Simulation summary

At the HSE03 level, the (11-20) surface of Ti3WAl2C2 (P3m1) (4.5 Å film) (remark: doubtful: it includes the strain energy of another functional's geometry) shows a surface energy of 2.73 J/m².
According to MACE-MPA-0 (machine-learned potential), Ba₂Bi₅As (Cm, monoclinic) has a bulk modulus of 29 GPa.
According to PET-OMat-S (machine-learned potential), Sc2ZrN3 (P-3m1) has an energy of formation of -1.96 eV per atom.
At the DFT (r2SCAN) level, Ti₃Ru₂Pt (110) (P4/mmm, tetragonal) (film thickness 4.4 Å) shows a work function of 4.26 eV.
At the N12-SX level, L12 Pd₃Sn shows a calculated gap between filled and empty levels of 0.000 eV.
According to DFT (LDA), P_As (next to 6 Cr and 3 Ti) in TiCrAs (P6̄2m, hexagonal) (sublattice concentration 1/9) (remark: doubtful: it includes the strain energy of another functional's geometry) has a substitution energy of -1.54 eV.
At the DFT-PBEsol level, TiNb₂Mo₃ (010) (Amm2, orthorhombic) (film thickness 6.8 Å) shows a surface energy of 2.72 J/m².
At the HSE03 level, the (100) face of SrZnO₂ (strontium zincate) (Pnma, orthorhombic) (film thickness 11.6 Å) (remark: doubtful: the cells may differ in a second way, such as a distortion that only some of them made, so their differences needn't come from the stated change) shows a calculated band gap of 2.29 eV. Measurements on SrZnO2 (Pnma) find a band gap of 3.95 eV (nanostructure, optical absorption edge).
According to DFT-PBEsol, Li2TlCl3 (Immm) (remark: without LO-TO splitting) has a top optical phonon of 343 cm⁻¹.
According to optB88-vdW, Ba₂As (100) (I4/mmm, tetragonal) (film thickness 4.9 Å) has a density of states within about 0.2 eV of the Fermi level of 1.466 states/eV per atom.
At the mBEEF level, Cs substituting for Rb (next to 3 Bi and 6 K) in Rb2K4SbBi (P-6m2) (1 in 6) (remark: doubtful: it includes the strain energy of another functional's geometry) shows a substitution energy of 0.13 eV.
At the hybrid DFT (HSE06) level, a film, in (112̄0) orientation, of CaNiSi₂ (film thickness ~8 Å, plane indexed on the ordered lattice, Sr replacing the outermost Ca atoms) shows a work function of 3.40 eV.